DFT results

According to SG4, BaRh2As in R-3m (remark: without LO-TO splitting) has a highest Γ-point phonon frequency of 230 cm⁻¹.

At the WC level, Hf2NbSb in P4/mmm shows a D(E) averaged from about 0.2 eV below to about 0.2 eV above EF of 0.634 states/eV per atom and a ⟨vF⟩ of 4.286 10⁵ m/s.

At the LAK level, Be₂Sn₂P₃Bi in C2 (remark: doubtful: it includes the strain energy of another functional's geometry) shows a formation energy from the elements of -0.1 eV per atom.

At the PBEsol level, Ti₄PAsBiSb in P2/m (+3% biaxial strain in the (001) plane, other dimensions held) shows a theoretical electronic band gap of 0.0 eV.

At the r²SCAN level, RhNiP in F4̄3m shows a formation energy from the elements of -0.7 eV per atom.

At the r²SCAN level, SrInAs in P3m1 shows a formation energy from the elements of -0.9 eV per atom.

At the TASK level, Rb₃AlGa₂Bi₃H₃ in R3 shows an effective mass of electrons of 0.06 m0.

In the lab, ZnS (phase not stated) at ambient pressure shows a band gap of 3.68 eV (300 K). According to HSE06, ZnS in P6₃mc (at 2.5 GPa) has a theoretical electronic band gap of 3.6 eV.

At the MACE-MPA-0 (machine-learned potential) level, Ti₄AlO₂S in P6̄m2 (remark: doubtful: it relaxed to a cell whose proportions differ from the given one's by over 8%) shows a bulk elastic modulus of 155 GPa.

According to HSE06, Pt6GaGe in I-42m has a D(E) averaged from about 0.2 eV below to about 0.2 eV above EF of 0.418 states/eV per atom.

In the lab, K2Se (Fm-3m) shows a volume of 37.69 Å³/atom (diffraction). At the PET-OMat-S (machine-learned potential) level, K₂Se in Fdd2 shows a mean atomic volume of 37 Å³ per atom.

At the PBEsol level, RbP₃ in I4/mcm shows a mean atomic volume of 32 Å³ per atom.

According to r²SCAN, IrB in P4/nmm has an in-plane ρ0 × λ (⊥ c) of 9.169 10⁻¹⁶ Ω m² and a ρ0 × λ (∥ c) of 25.41 10⁻¹⁶ Ω m².

At the LDA level, Nb₄C₂SeSTe₂ in Cm (remark: doubtful: it includes the strain energy of another functional's geometry) shows a formation energy from the elements of -0.7 eV per atom.

At the HSE06 level, WAl in P4/nmm (on the lattice of WSi) shows a theoretical electronic band gap of 0.0 eV.

According to PBEsol, La5In in P4/mmm has a bulk elastic modulus of 30 GPa.

At the r2SCAN+rVV10 level, Hf₂PtSe₄Te₂ in P3m1 (remark: without LO-TO splitting) shows a highest Γ-point phonon frequency of 220 cm⁻¹.

According to SevenNet-0 (machine-learned potential), Al₂ZnGeO₆ in R3 (on the lattice of Sc2ZnGeO6) has a lowest ω_opt(Γ) (< 0 if imaginary) of 50.02 cm⁻¹.

At the LDA level, SrOBr in C2/m (at 6 GPa) shows a theoretical electronic band gap of 2.4 eV.

At the HSE06 level, CaN₆ in Fddd shows a mean atomic volume of 13 Å³ per atom.

According to LDA, NaLiHg₂I₆ in Cm has a theoretical direct band gap of 1.340 eV.

Experiment gives ZnS0.5Te0.5 (alloy) a band gap of 2.36 eV. At the r²SCAN level, Zn2STe in I-42d shows a theoretical electronic band gap of 2.0 eV.

According to MS-PBEl, TaAlF6 in Fm-3m has a mean atomic volume of 25 Å³ per atom.

At the mBEEF level, CoNi₅ in P4/mmm shows a D(E) averaged from about 0.2 eV below to about 0.2 eV above EF of 0.998 states/eV per atom, a DOS spin polarization near EF of -74.27 % and a highest spin magnetic moment among all atomic sites of 1.928 μ_B.